First-principles data

DFT (LDA) predicts that GeSiN2O (No. 8) (remark: doubtful: it includes the strain energy of another functional's geometry) has a formation energy of -1.41 eV per atom. revPBE predicts that HfTi6N7 (hafnium titanium nitride) (No. 12) (remark: doubtful: it includes the strain energy of another functional's geometry) has a formation energy of -1.76 eV per atom. DFT-r2SCAN gives Na2Sn2O5 (sodium tin oxide) (No. 123) (remark: doubtful: it includes the strain energy of another functional's geometry) a formation energy of -1.68 eV per atom. BLYP predicts that Ag3BS3 (No. 167) (remark: doubtful: it includes the strain energy of another functional's geometry) has a formation energy of -0.20 eV per atom. rev-vdW-DF2 predicts that Ge2InGaTe5 (P3m1) has a formation energy of -0.15 eV per atom. revTPSS predicts that AlVC2 (aluminum vanadium carbide) (No. 156) (remark: doubtful: it includes the strain energy of another functional's geometry) has a formation energy of 0.09 eV per atom. DFT-r2SCAN gives Al4N3P (P-43m) a formation energy of -1.10 eV per atom. DFT (LDA) gives MoZrN2 (molybdenum zirconium nitride) (No. 187) a formation energy of -1.29 eV per atom. DFT-PBE predicts that Ti4CN3 (No. 12) has a formation energy of -1.56 eV per atom. TPSS gives alpha-PbCsI3 (No. 221) a formation energy of -1.12 eV per atom. Experimentally, PbCsI3 (Pnma) has a formation enthalpy of -538.9 kJ/mol (solution calorimetry in DMSO). SevenNet-l3i5+D3(BJ) (machine-learned potential) gives CaF2 (calcium fluoride) (No. 26) a formation energy of -3.86 eV per atom. In experiments on CaF2 (Fm-3m), the formation enthalpy is -290 kcal/mol (298 K). DFT-PBE predicts that Sr3CdFe2O6 (strontium cadmium iron oxide) (No. 12) has a formation energy of -1.89 eV per atom.